When C10H10N4 (P-1, no. 2) is calculated with HSE06, the computed least direct gap is 3.47 eV and the computed band gap with spin-orbit coupling is 3.40 eV.
When F7Fr2Tc (C2/c, no. 15) is calculated with HSE06, the computed least direct gap is 3.89 eV.
When MoNbO4 (Cmmm, no. 65) is calculated with HSE06, the computed least direct gap is 1.09 eV.
We ran HSE06 on Bi2Cs2RbTl (Ibam, no. 72) and found that its computed least direct gap is 0.63 eV and its computed band gap with spin-orbit coupling is 0.00 eV.
We ran HSE06 on chalcopyrite AlCuSe2 and found that its computed least direct gap is 2.28 eV and its computed band gap with spin-orbit coupling is 2.26 eV. Measurements on it find a band gap of 2.71 eV (chalcopyrite) and a band gap of 2.67 eV (direct).
We ran HSE06 on Rb4OI2 (I4/mmm) and found that its computed least direct gap is 2.02 eV, its computed band gap with spin-orbit coupling is 2.01 eV and its computed least direct gap with spin-orbit coupling is 2.01 eV.
We ran HSE06 on B2F2O3Sn (P31m, no. 157) and found that its computed least direct gap is 5.96 eV, its computed band gap with spin-orbit coupling is 5.71 eV and its computed least direct gap with spin-orbit coupling is 5.91 eV. When it is measured, the band gap is 5.1 eV (powder, UV-vis reflectance).
We ran HSE06 on Cr2Se3 (R-3c, no. 167) and found that its computed least direct gap is 0.73 eV.
We ran HSE06 on TlSb3F18 (P-3) and found that its computed least direct gap is 4.92 eV, its computed band gap with spin-orbit coupling is 4.93 eV and its computed least direct gap with spin-orbit coupling is 4.93 eV.
When KPbPaS4 (Imma) is calculated with HSE06, the computed least direct gap is 2.63 eV, the computed band gap with spin-orbit coupling is 2.36 eV and the computed least direct gap with spin-orbit coupling is 2.39 eV.
We ran HSE06 on F2O3Sr4 (C2/m, no. 12) and found that its computed least direct gap is 4.80 eV and its computed band gap with spin-orbit coupling is 4.79 eV.
We ran HSE06 on CaF11Tc2 (I4/mcm, no. 140) and found that its computed least direct gap is 0.61 eV.
We ran HSE06 on CaLa2O6Ru (P21/c, no. 14) and found that its computed least direct gap is 1.99 eV.
We ran HSE06 on Cs3NaO9Pu2 (P-3m1, no. 164) and found that its computed least direct gap is 2.72 eV.
We ran HSE06 on K3NaO6Se2 (P-3m1, no. 164) and found that its computed least direct gap is 5.75 eV and its computed band gap with spin-orbit coupling is 5.55 eV.
When C6H12N2O7Te (P-1, no. 2) is calculated with HSE06, the computed least direct gap is 4.24 eV, the computed band gap with spin-orbit coupling is 4.24 eV and the computed least direct gap with spin-orbit coupling is 4.24 eV.
When ZnV2Te2O10 (P-1) is calculated with HSE06, the computed least direct gap is 3.29 eV, the computed band gap with spin-orbit coupling is 3.08 eV and the computed least direct gap with spin-orbit coupling is 3.29 eV.
We ran HSE06 on Fe5O24P6Sb (P1, no. 1) and found that its computed least direct gap is 2.40 eV and its computed band gap with spin-orbit coupling is 2.31 eV.
We ran HSE06 on Zn2SnSiN4 (I-4) and found that its computed least direct gap is 2.87 eV, its computed band gap with spin-orbit coupling is 2.76 eV and its computed least direct gap with spin-orbit coupling is 2.87 eV.
We ran HSE06 on CaMgSe4Sr2 (P2/m, no. 10) and found that its computed least direct gap is 3.06 eV, its computed band gap with spin-orbit coupling is 2.91 eV and its computed least direct gap with spin-orbit coupling is 2.93 eV.
We ran HSE06 on Ra2UO2(PO4)2 (C2/m) and found that its computed least direct gap is 4.22 eV, its computed band gap with spin-orbit coupling is 4.04 eV and its computed least direct gap with spin-orbit coupling is 4.08 eV.
When BaGeK2Se4 (I-42m, no. 121) is calculated with r2SCAN+rVV10, the computed least direct gap is 2.07 eV.
We ran GW (G0W0@r2SCAN) on LiBr·H2O (Cmcm, no. 63) and found that its computed least direct gap is 7.50 eV, its quasiparticle weight at valence top is 0.82, its quasiparticle weight at conduction bottom is 0.86, its computed band gap with spin-orbit coupling is 7.46 eV and its computed least direct gap with spin-orbit coupling is 7.46 eV.
When AgGaIBr3 (P1) is calculated with r2SCAN+rVV10, the computed least direct gap is 2.99 eV and the computed band gap with spin-orbit coupling is 2.86 eV.